Calculated properties

We ran SevenNet-0 (machine-learned potential) on beta-quartz silicon dioxide and found that its V/N is 14 A^3/atom. In experiments on SiO2 (P6222), the volume is 13.23 Å³/atom (diffraction).
When TaNbCo4 (P-6m2) is calculated with MACE-MPA-0 (machine-learned potential), the E_form is -0.2 eV/atom.
When BAlAsSb (P3m1) (at 4 GPa) is calculated with GGA-PBEsol, the V/N is 20 A^3/atom.
When AgIrRu2 (Pmm2, no. 25) is calculated with GGA-PBEsol, the longest Ru bond length in the first coordination shell is 2.947 angstrom.
When ordered Ge0.5Si0.5O2 (Cc, no. 9) is calculated with GGA-PBE, the V/N is 19 A^3/atom.
When As2B3N (P3m1, no. 156) (in the B3NP2 lattice) is calculated with GGA-PBE, the electronic DOS in a window of about ±0.4 eV centered on the Fermi energy is 0.050 states/eV per atom.
When CuPt-ordered GaAlAs2 (R3m) (+3.6% uniaxial strain along [0001], other dimensions held) is calculated with PBE0@PBE, the calculated band-gap energy is 2.0 eV.
When CdZn3S4 (P3m1) is calculated with r²SCAN, the calculated minimum vertical band gap is 2.091 eV. Experiment gives Cd0.25Zn0.75S (alloy, P63mc) a band gap of 3.2 eV (film, optical absorption).